We ran DFT-r2SCAN on Mg3NF3 in Pm-3m and found that its average volume per atom is 10.6 Å3/atom. In experiments on it, the volume is 10.71 Å³/atom (diffraction).

When Ti2Ni3Ge in P63/mmc is calculated with DFT-r2SCAN, the net magnetic moment μ is 0.30 Bohr magnetons per atom.

We ran r²SCAN+U on O7Ti4 in C2/m, no. 12 and found that its highest magnetic moment on any atom is 0.49 μ_B and its saturation magnetisation μ_0M_s is 0.00 T.

We ran DFT-PBEsol on Cu3InSe4 in I-42m and found that its formation energy from the elements is -0.27 eV/atom.